Simulation summary

Calculations on MgAl₂SiO₆ (R3̄, no. 148) with DFT (r2SCAN) yield a volume of 8.9 Å³ per atom.
With r²SCANh, we obtain for RaMoF₆ (R3̄m, no. 166) (+2% (112̄0) biaxial strain) a net moment of 0.25 μB per atom.
With DFT (LDA), we obtain for Fe₅Si (P4/mmm, no. 123) a density of states within about 0.2 eV of the Fermi level of 0.919 states/eV per atom, a spin polarisation near the Fermi level of -30.34 % and a largest spin moment on one atom of 2.474 μB.
Calculations on Cd₄STe₃ (P4̄3m, no. 215) (lattice parameters set to Hg₄STe₃ values) with DFT (r2SCAN) yield a hole mass (harmonic mean over directions) of 0.221 m_e.
Calculations on TeO₂ (P4̄2₁m, no. 113) with GW (G0W0 from HSE06) yield a calculated band gap of 4.68 eV. When TeO2 (α, P41212) is measured, the optical gap is 3.75 eV.
With rVV10, we obtain for VMnFeGa (F4̄3m, no. 216) an elastic constant C12 of 157.9 GPa, an elastic constant C44 of 132.8 GPa, a largest spin moment on one atom of 0.853 μB, a magnetocrystalline anisotropy (positive for an easy axis) of 0.000 meV/atom, a magnetocrystalline anisotropy per volume (positive for an easy axis) of 0.000 MJ/m³ and an orbital moment of the most magnetic element of 0.031 μB.
Calculations on Y2ScInN4 (Pmm2) with DFT (LDA) yield a calculated smallest direct gap of 0.715 eV.
With DFT-PBEsol, we obtain for CsLaGe₂O₆ (P4/mmm, no. 123) an energy of formation of -2.10 eV per atom.
With hybrid DFT (HSE06), we obtain for CoPt2AgAl4 (Pmmm) (remark: doubtful: it relaxed to a cell whose proportions differ from the given one's by over 8%) a net moment of 0.20 μB per atom.
Calculations on ZrRuSi (P-62m) with PET-OMAD-S (machine-learned potential) yield a volume of 15.6 Å³ per atom. As measured, it has a volume of 15.78 Å³/atom (diffraction).
Calculations on HBr (Fm3̄m, no. 225) (1.5 GPa) with HSE12 yield a calculated band gap of 0.00 eV.
With DFT-PBEsol, we obtain for CaLa2RhO6 (R-3) a bulk modulus of 122 GPa.
With TASK, we obtain for C₁₀H₃Br₂Cl₂IN₂ (P1, no. 1) (2 GPa) a calculated band gap of 3.47 eV.
Calculations on Mg₂Cd₂Se₃Te (C2, no. 5) with DFT-PBEsol yield a mean electron mass of 0.13 electron masses.
With DFT-PBEsol, we obtain for Ti₂Co₄AlCu (P4/mmm, no. 123) (10 GPa) a volume of 11.1 Å³ per atom.
With PET-OMat-S (machine-learned potential), we obtain for Cr₂CN (Pmma, no. 51) an energy relative to the P-6m2 order of 2.386 meV/atom.